DFT results

Ga3Al2AsSb4 (R3m) (-2.4% uniaxial strain along [0001]) was studied in GGA-PBEsol, where its theoretical band gap equals 0.00 eV.
A15 Mo3Ir (P = 5 GPa) was studied in HSE, where its theoretical band gap equals 0.00 eV. In experiments on Mo3Ir (Pm-3n) at ambient pressure, the band gap is 0 eV (a metal, no gap).
Within HSE, ordered AlSe0.5S0.5 (R3m) is found to have a theoretical band gap of 0.00 eV.
Hg4SiGe3Te4 (P3m1) ((0001) plane strained biaxially by -0.75%) was studied in HSE, where its theoretical band gap equals 0.00 eV.
SrMgAsH (P3m1) was studied in GW (G₀W₀@HSE06), where its theoretical band gap equals 2.78 eV.
Within N12, Ba3AsCl3 (Pm-3m) (in the unit cell of Sr3AsCl3) is found to have a theoretical band gap of 0.48 eV.
Within r2SCAN+SOC, MgSc2HfN4 (P2/m) (uniaxial strain ε = +3% along [100]) (remark: doubtful: the gap is so narrow that the bands may be crossed or inverted) is found to have a theoretical band gap of 0.08 eV.
Ti3C2P (P63/mmc) was studied in N12, where its theoretical band gap equals 0.00 eV.
Y5C (R-3m) (in the unit cell of La5C) was studied in r2SCAN+D3(BJ), where its theoretical band gap equals 0.00 eV.
Within DFT-LDA, wurtzite ZnO (P63mc) (+1.6% biaxial strain in the (11-20) plane) is found to have a theoretical band gap of 0.69 eV. In the lab, unstrained ZnO (P63mc) shows a band gap of 3.37 eV (powder, 10 K, photoluminescence).
Within HSE, YAu2Ga2 (I4/mmm) is found to have a theoretical band gap of 0.00 eV.
Within DD-r2SCANH, MgGa2SiAs4 (I-42m) is found to have a theoretical band gap of 1.63 eV.